Simulation summary

We ran HSE06 on MgZn3Hg2Te6 in C2 (+0.8% biaxial strain in the (001) plane) and found that its volume is 31.9 Å³ per atom.
We ran v2-sregTM on Ag5Li3 in P4/mmm and found that its density of states within about 0.2 eV of the Fermi level is 0.344 states/eV per atom.
We ran r2SCAN+D4 on C5H12N2S in P2_1/c and found that its calculated band gap is 4.17 eV.
We ran PBEsol on Cu4Zr2Te5S in Cm and found that its formation energy is -0.58 eV per atom.
When WNi7 in Fm-3m is calculated with LDA (VWN) (remark: doubtful), the largest spin moment on one atom is 0.000 μB.
When MgTiTe2 in P6_3/mmc is calculated with PET-OMat-S (machine-learned potential), the volume is 24.1 Å³ per atom.
We ran PBEsol on GeHfO3 in R3m and found that its volume is 13.8 Å³ per atom.
When Fe3Pd5 in P4/mmm is calculated with PET-OMat-S (machine-learned potential) (remark: without LO-TO splitting), the highest zone-center phonon is 241 cm⁻¹.
When CuMg2GaTe4 in I-42m is calculated with HSE06, the calculated band gap is 1.88 eV.
We ran PBEsol on CdMg4SeTe4 in Imm2 and found that its bulk modulus is 39 GPa.
When Nb2Sn in I4/mmm is calculated with r2SCAN, the density of states within about 0.2 eV of the Fermi level is 0.437 states/eV per atom, the mean Fermi velocity is 4.718 10⁵ m/s, the shear modulus (Hill average) is 83.95 GPa, the Young's modulus (Hill average) is 214.8 GPa, the elastic constant C11 is 243.7 GPa and the elastic constant C12 is 123.8 GPa.
We ran PET-MAD-S 1.6+D3(BJ) (machine-learned potential) on GaAl3SbPAs2 in Imm2 (Imm2 order with 50% unlike pairs) and found that its formation energy is -0.45 eV per atom.
When Ir3Al in I4/mcm (at 15 GPa) is calculated with MS-PBEl, the volume is 13.3 Å³ per atom.
When wolframite-type ScTaO4 (+1.2% uniaxial strain along [010]) is calculated with GW (G0W0@HSE06), the calculated smallest direct gap is 6.468 eV.
When Ge4SeTe3 in Cm (+1.8% shear strain between [010] and [001]) is calculated with B1WC, the calculated smallest direct gap is 0.884 eV.
When Cu2MgGeS2Se2 in C2 is calculated with HSE06, the volume is 21.1 Å³ per atom.
We ran BLYP on palmierite-type Ba3V2O8 and found that its calculated band gap is 3.77 eV. Experimentally, it has an optical gap of 3.57 eV (powder, diffuse reflectance edge).
We ran PET-OMAD-S (machine-learned potential) on Ga3Al2P3As2 in R3m and found that its volume is 21.2 Å³ per atom.
When InB4N2Sb3 in R3m is calculated with rev-vdW-DF2, the formation energy is 0.58 eV per atom.
We ran PBEsol0 on Ge6SnSSe6 in R3m and found that its volume is 22.6 Å³ per atom.
When In5As2P2Sb in P1 (P1 order with 44% unlike pairs) is calculated with vdW-DF-cx (remark: doubtful: it includes the strain energy of another functional's geometry), the energy relative to the P1 order with 67% unlike pairs is 1.489 meV/atom.
When Ta2PdSb3 in P-4m2 is calculated with PBEsol, the volume is 19.9 Å³ per atom.
When Ti3CoS6 in R-3 is calculated with r2SCAN, the density of states within about 0.2 eV of the Fermi level is 0.529 states/eV per atom.
We ran LDA on O in P4_2/mnm and found that its calculated band gap is 0.22 eV.
When Ta3NbRu4 in I4/mmm is calculated with PBEsol, the formation energy is -0.27 eV per atom.
We ran AM05 on LaAu2Hg2 in I4/mmm and found that its density of states within about 0.2 eV of the Fermi level is 0.463 states/eV per atom.
When beta-tetrathiafulvalene (C6H4S4) (at 4 GPa) is calculated with r2SCAN+D3(BJ), the volume is 11.8 Å³ per atom. Experiment gives C6H4S4 (P-1) at ambient pressure a volume of 14.46 Å³/atom (100 K, diffraction).
When GeSnC in Ima2 (at 9 GPa) is calculated with PBEsol, the density of states within about 0.2 eV of the Fermi level is 0.358 states/eV per atom.
When A15 Nb3Sn (+3% biaxial strain in the (001) plane) is calculated with LAK, the density of states within about 0.2 eV of the Fermi level is 1.012 states/eV per atom.
When nevskite (BiSe) (+1.5% uniaxial strain along [1-100]) is calculated with r2SCAN+D3(BJ), the lattice constant a is 4.255 Å, the lattice constant c is 23.25 Å, the density is 7.950 g/cm³, the mean distance to the nearest neighbour is 2.922 Å, the shortest distance from Se to its first shell of neighbours is 2.856 Å and the longest distance from Se to its first shell of neighbours is 3.100 Å. In the lab, unstrained BiSe (P-3m1) shows a = 5.99 Å (298 K). In the lab, unstrained BiSe (nevskite, P-3m1) shows a density of 8.31 g/cm³ (from X-ray cell).
We ran PBEsol on Li3NpS4 in Pmmm and found that its density is 4.377 g/cm³ and its mean distance to the nearest neighbour is 2.516 Å.
When YAP (YAlO3) (+3% biaxial strain in the (100) plane) is calculated with DD-PBE0, the calculated smallest direct gap is 7.652 eV.